Computed values

With PBE, we obtain for tetragonal ordered W1.2Mo0.8Ni (space group P42/mnm, No. 136) an energy of formation of 0.04 eV/atom.

Calculations on trigonal Al3NP2 (space group P3m1, No. 156) with r2SCAN yield a shear modulus (Hill average) of 55.25 GPa, a Young's modulus (Hill average) of 141.6 GPa, an elastic constant C11 of 176.8 GPa, an elastic constant C12 of 69.65 GPa and an elastic constant C13 of 58.40 GPa.

Calculations on cubic Au (space group Fm-3m, No. 225) with revPBE yield an elastic constant C44 of 36.59 GPa. Measurements on it find a C44 of 42.4 GPa (cubic, 298 K).

With r2SCAN, we obtain for In3Ga (space group Cmmm) (-3% biaxial strain in the (100) plane) a volume of 24.0 Å³/atom.

Calculations on LiCuAl2 (space group Fm-3m) with WC yield a volume of 13.6 Å³/atom.

Calculations on Zn2GaSi (space group Fm-3m) (at 8 GPa) with LDA (remark: doubtful: the k-mesh, or the interpolation on it, may be too coarse) yield a density of states within about 0.2 eV of the Fermi level of 0.406 states/eV per atom and a mean Fermi velocity of 11.10 10⁵ m/s.

Calculations on cubic tungsten oxide (WO3) (space group Pm-3m, No. 221) with PBE (remark: without LO-TO splitting) yield a top optical phonon of 555 cm-1.

With PBEsol, we obtain for orthorhombic potassium bismuth hafnium oxide (KBiHf2O6) (space group Amm2, No. 38) (relaxed from the Cm phase) an energy relative to the Amm2 structure of 0.00 meV/atom.

Calculations on orthorhombic Al2BGaNSb3 (space group Amm2, No. 38) with SevenNet-0 (machine-learned potential) yield a bulk modulus of 54 GPa.

Calculations on Mg5ZnO6 (space group C2/m) (-2% biaxial strain in the (001) plane) with PBE yield an energy relative to the unstrained cell of 9.180 meV/atom and a mean in-plane stress, positive in tension of -7.634 GPa.

Calculations on rhombohedral N2SiZn (space group R-3m, No. 166) with PET-OMAD-S+D3(BJ) (machine-learned potential) yield a shear modulus (Hill average) of 116.8 GPa, a Young's modulus (Hill average) of 305.5 GPa, an elastic constant C11 of 545.3 GPa, an elastic constant C12 of 146.1 GPa, an elastic constant C13 of 113.1 GPa and an elastic constant C33 of 551.7 GPa.

Calculations on Cs2Fe3ZrF12 (space group R-3m) with PET-OMat-S (machine-learned potential) yield an elastic constant C44 of 16.05 GPa, a Poisson's ratio (Hill average) of 0.281, a longitudinal speed of sound in a polycrystal of 3.728 km/s, a transverse speed of sound in a polycrystal of 2.056 km/s and an elastic Debye temperature of 258.1 K.

With PBE, we obtain for rhombohedral magnesium titanium oxide (MgTiO3) (space group R3m, No. 160) a mean electron mass of 0.46 m_e.

Calculations on monoclinic gold tantalum oxide (AuTaO4) (space group P2/c, No. 13) with SevenNet-0 (machine-learned potential) yield a shear modulus (Hill average) of 21.25 GPa, a Young's modulus (Hill average) of 56.18 GPa, a Poisson's ratio (Hill average) of 0.322, a longitudinal speed of sound in a polycrystal of 3.005 km/s, a transverse speed of sound in a polycrystal of 1.541 km/s and an elastic Debye temperature of 214.9 K.

Calculations on rhombohedral Al2As6Ga5P (space group R3m, No. 160) with SevenNet-0 (machine-learned potential) yield a shear modulus (Hill average) of 29.17 GPa, a Young's modulus (Hill average) of 75.99 GPa, an elastic constant C11 of 107.2 GPa, an elastic constant C12 of 45.20 GPa, an elastic constant C13 of 40.71 GPa and an elastic constant C33 of 110.1 GPa.

With PBE, we obtain for hexagonal lithium arsenide (LiAs) (space group P63/mmc, No. 194) a mean Fermi velocity of 5.837 10⁵ m/s.

With r²SCAN+rVV10, we obtain for trigonal tin tungsten telluride (SnWTe4) (space group P3m1, No. 156) a volume of 29.6 Å³/atom.

With HSE06, we obtain for hexagonal ordered Si0.5Ge0.5 (space group P-6m2, No. 187) a calculated band gap of 0.95 eV. Measurements on Si0.5Ge0.5 (alloy, amorphous) find an optical gap of 1.45 eV (film, hydrogenated a-Si,Ge:H, about 50 at.% Ge, glow discharge, Tauc plot).

With PBE+U, we obtain for monoclinic manganese titanium vanadium oxide (Mn2TiV2O8) (space group P21/c, No. 14) an energy of formation of -2.49 eV/atom.

With PBE, we obtain for orthorhombic tantalum niobium tungsten carbide (TaNbWC3) (space group Imm2, No. 44) a density of states within about 0.2 eV of the Fermi level of 0.397 states/eV per atom, a Drude plasma energy (mean over directions) of 6.842 eV and a resistivity times mean free path, ρλ (mean over directions) of 7.754 10⁻¹⁶ Ω m².

Calculations on pyrochlore Cd2O7Re2 with HSE03 yield a net moment of 0.36 μB/atom.

Calculations on tetragonal barium strontium titanium oxide (BaSrTi2O6) (space group I4mm, No. 107) with LDA+U (remark: doubtful) yield a hole mass (harmonic mean over directions) of 1.135 m_e.

With rigid-ion Morse (force field), we obtain for ilmenite-type MnO3Sn (space group R-3, No. 148) a volume of 12.2 Å³/atom. Experiment gives it a volume of 12.02 Å³/atom (diffraction).

With optB88-vdW, we obtain for monoclinic scandium indium nitride (Sc4In3N7) (space group C2/m, No. 12) (-2% [010] uniaxial strain) a hole mass (harmonic mean over directions) of 0.476 m_e.

With PW91, we obtain for WC-type NNb (space group P-6m2, No. 187) a density of states at the Fermi level of 0.111 states/eV per atom.

Calculations on orthorhombic Ga4S2SeTe (space group Fmm2, No. 42) with r2SCAN yield an energy of formation of -0.43 eV/atom.

With r2SCAN, we obtain for tetragonal barium titanium tin oxide (Ba2TiSnO6) (space group P4/mmm, No. 123) ([001] axis strained by +2.4%, remaining dimensions unchanged) an energy relative to the unstrained cell of 6.765 meV/atom and a uniaxial stress, positive in tension of 6.459 GPa.

With PBEsol, we obtain for TiMoN2 (space group P63/mmc) a lowest optical phonon at the zone centre (negative if imaginary) of 133.2 cm⁻¹.

With r2SCAN, we obtain for orthorhombic niobium vanadium oxide (Nb3VO8) (space group Cmmm, No. 65) (-2% [010] uniaxial strain) (remark: not the ground state) a lattice constant a of 6.692 Å, a lattice constant b of 6.632 Å, a lattice constant c of 6.129 Å, a density of 5.588 g/cm³, a mean distance to the nearest neighbour of 1.985 Å and a shortest distance from O to its first shell of neighbours of 1.943 Å.

Calculations on trigonal Ga2Se3TeTl2 (space group P3m1, No. 156) (+1.2% [11-20] uniaxial strain) with PBE+D3(BJ) yield a lattice constant a of 4.022 Å, a lattice constant c of 16.29 Å, a density of 6.587 g/cm³, a mean distance to the nearest neighbour of 2.643 Å, a shortest distance from Tl to its first shell of neighbours of 2.713 Å and a longest distance from Tl to its first shell of neighbours of 2.867 Å.

Calculations on hexagonal Na3P with LDA yield a calculated band gap of 0.50 eV.

Calculations on orthorhombic O6Si2Sn (space group C222, No. 21) with PBEsol yield an energy of formation of -2.35 eV/atom.